DFT results

| compound | space group | system | functional | remark | result | observed |
|---|---|---|---|---|---|---|
| Ag2HgSiSTe3 | Cm | - | DFT (LDA) | - | calculated min. direct gap 0.402 eV | - |
| Pu1 Zn2 | Fd-3m | - | DFT-r2SCAN | - | volume per atom 19 A^3/atom | volume 19.47 Å³/atom (diffraction) |
| YSc2AlN4 | Cm | - | DFT-r2SCAN | - | transverse sound velocity vt of the polycrystalline aggregate 5.119 km s⁻¹; Debye temperature from elastic wave velocities 744.8 K | - |
| P2 Zn1 | R3m | - | BEEF-vdW | - | near-Fermi-level density of states (DOS, window half-width ≈ 0.2 eV) 0.348 states/eV per atom; average electron speed at the Fermi level 8.796 10⁵ m/s | - |
| Na4CuBr5 | R3m | - | HSE12 | - | calculated min. direct gap 3.454 eV | - |
| Cd4 Hg1 S1 Te4 | Cm | - | DFT-r2SCAN | - | formation enthalpy -0.5 eV atom⁻¹ | - |
| Be2 Hg2 Mg1 Se5 | I-4m2 | - | B3LYP | - | calculated bandgap energy 2.1 eV | - |
| Al5 As3 In1 P3 | P3m1 | -0.75% uniaxial strain parallel to [11-20] | DFT-HSE06 | - | calculated min. direct gap 2.010 eV; orientationally averaged effective hole mass (harmonic average) 0.327 mₑ; energy difference ΔE with respect to the unstrained lattice 0.477 meV atom⁻¹; σ_uniaxial (tensile > 0) -0.896 GPa | - |
| Cu3 Pt2 Ti5 | P3m1 | - | DFT-HSE06 | - | near-Fermi-level density of states (DOS, window half-width ≈ 0.2 eV) 0.518 states/eV per atom | - |
| Fr4 Mg2 Se3 Te1 | Cm | - | PET-MAD-S 1.6 (machine-learned potential) | - | volume per atom 41 A^3/atom | - |
| Se1 Si1 | Fm-3m | - | vdW-DF | - | relative energy E_rel (reference: Cmc21 structure) 370.9 meV atom⁻¹ | - |
| C2 Cr2 Mo1 Nb1 | Pm | - | DFT-r2SCAN | - | formation enthalpy -0.1 eV atom⁻¹ | - |
| Al3 Au1 Ge2 In3 | P-62m | - | DFT-PBEsol | - | volume per atom 20 A^3/atom | - |
| Bi2 Br1 Cl1 O2 | - | 2D sheet, in-plane strain: -1%, biaxial | DFT (LDA) | without LO-TO splitting | highest Γ-point phonon frequency 535 cm^-1 | - |
| Al2 Ba1 Hf1 O6 | P4/mmm | - | DFT-r2SCAN | - | volume per atom 10 A^3/atom | - |
| Na2UO4 | Cmmm | - | revPBE0 | - | calculated bandgap energy 4.9 eV | - |
| AuVTe2 | R-3m | at 15 GPa | DFT-r2SCAN | - | volume per atom 20 A^3/atom | - |
| As1 Ga7 P2 Sb4 | R3m | - | DFT-r2SCAN | - | formation enthalpy -0.3 eV atom⁻¹ | - |
| Co4 Hf1 In4 Pt4 Zr3 | P-43m | noncollinear tetrahedral spin configuration | DFT-r2SCAN | doubtful | energy referenced to the solution from a parallel initial spin alignment -5.780 meV per Co atom | - |
| C18H10Cl2Sb2O4 | P2_1/c | - | rVV10 | - | volume per atom 12 A^3/atom | - |
| Pd6 Sc1 Si2 | P-62m | - | DFT-r2SCAN | - | near-Fermi-level density of states (DOS, window half-width ≈ 0.2 eV) 0.213 states/eV per atom; G_Hill 36.37 GPa; VRH-averaged elastic modulus E 101.4 GPa; second-order elastic constant C11 225.5 GPa; second-order elastic constant C12 181.9 GPa; second-order elastic constant C13 130.9 GPa | - |
| Fe2 Mn1 Si1 | Fm-3m | -1% (001) biaxial strain | PBEsol+DMFT | - | calculated bandgap energy 0.0 eV | - |
| beta-Ti | - | - | PBEsol+SOC | - | volume per atom 17 A^3/atom | volume 17.68 Å³/atom (298 K, diffraction) |
| MnCo2Al | Fm-3m | +1.5% biaxial strain in the (001) plane | PET-OMat-S (machine-learned potential) | - | volume per atom 12 A^3/atom | - |